## NiCu2Sn2 (space group P-6m2), using the PdCu2Sn2 cell parameters
r2SCAN meta-GGA results
density of states within about 0.2 eV of the Fermi level: 0.312 states/eV per atom

## SrIrNi (space group Imma)
DFT (PBEsol) results
density of states within about 0.2 eV of the Fermi level: 0.714 states/eV per atom
shear modulus (Hill average): 53.74 GPa
Young's modulus (Hill average): 141.3 GPa
Poisson's ratio (Hill average): 0.314
longitudinal speed of sound in a polycrystal: 4.287 km/s
transverse speed of sound in a polycrystal: 2.231 km/s

## MnAu5 (space group P-62m)
r2SCAN meta-GGA results
density of states within about 0.2 eV of the Fermi level: 0.334 states/eV per atom
spin polarisation near the Fermi level: -19.51 %
largest spin moment on one atom: 4.436 μB

## NbZrTa2N4 (space group Pmm2)
DFT (PBEsol) results
density of states within about 0.2 eV of the Fermi level: 0.328 states/eV per atom
shear modulus (Hill average): 198.1 GPa
Young's modulus (Hill average): 494.9 GPa
Poisson's ratio (Hill average): 0.249
longitudinal speed of sound in a polycrystal: 7.134 km/s
transverse speed of sound in a polycrystal: 4.125 km/s

## fcc gold
r²SCAN+rVV10 results
density of states within about 0.2 eV of the Fermi level: 0.270 states/eV per atom
mean Fermi velocity: 14.23 10⁵ m/s
Drude plasma energy (mean over directions): 9.139 eV
resistivity times mean free path, ρλ (mean over directions): 8.491 10⁻¹⁶ Ω m²
experiment: plasma energy = 9 eV (Drude, interband term separate)

## Pt2Mo-type VNi2
DFT (PBEsol) results
density of states within about 0.2 eV of the Fermi level: 0.845 states/eV per atom
mean Fermi velocity: 3.529 10⁵ m/s

## Sc2MgSi2 (space group P4/mbm), on the lattice of Sc2AlSi2
HSEsol results
remark: doubtful
density of states within about 0.2 eV of the Fermi level: 0.299 states/eV per atom

## W2GeSi3 (space group Cm)
TM results
density of states within about 0.2 eV of the Fermi level: 0.098 states/eV per atom

## SrPAs (space group Cmcm)
optB86b-vdW results
remark: doubtful
density of states within about 0.2 eV of the Fermi level: 0.292 states/eV per atom

## BaAuGe3 (space group I4mm)
MS-B86bl results
density of states within about 0.2 eV of the Fermi level: 0.235 states/eV per atom

## L12 Fe3Ga, +2% (001) biaxial strain
vdW-DF2 results
density of states within about 0.2 eV of the Fermi level: 0.533 states/eV per atom
mean Fermi velocity: 2.667 10⁵ m/s
spin polarisation near the Fermi level: -39.14 %
largest spin moment on one atom: 2.415 μB
energy relative to the unstrained cell: 2.327 meV/atom
mean in-plane stress, positive in tension: 1.510 GPa
experiment: unstrained Fe3Ga (Fm-3m): ordered moment = 1.7 μB (for Fe)

## LaTi2NiPd (space group I4mm)
vdW-DF-cx results
density of states within about 0.2 eV of the Fermi level: 0.965 states/eV per atom